Calculations on hexagonal Ta2Ba4O9 (space group P6_3/m, hexagonal) (uniaxial strain ∥ [1-100]: +1.2%) with r2SCAN meta-GGA yield a theoretical smallest valence-to-conduction band gap at the same k-point of 4.560 eV. With BLYP, we obtain for rhombohedral CuPd (space group R-3m, rhombohedral) (at 6 GPa) an average volume per atom of 14.1 Å³/atom. In experiments on CuPd (Pm-3m) at ambient pressure, the volume is 13.34 Å³/atom (diffraction). Calculations on tetragonal Cu3SbTe4 (space group I-42m, tetragonal) with MS-B86bl (remark: doubtful: it includes the strain energy of another functional's geometry) yield a formation enthalpy of -0.05 eV atom⁻¹. With DFT (PBEsol), we obtain for FrAg2CuSe2 (space group C2/m) a bulk modulus K of 15 GPa.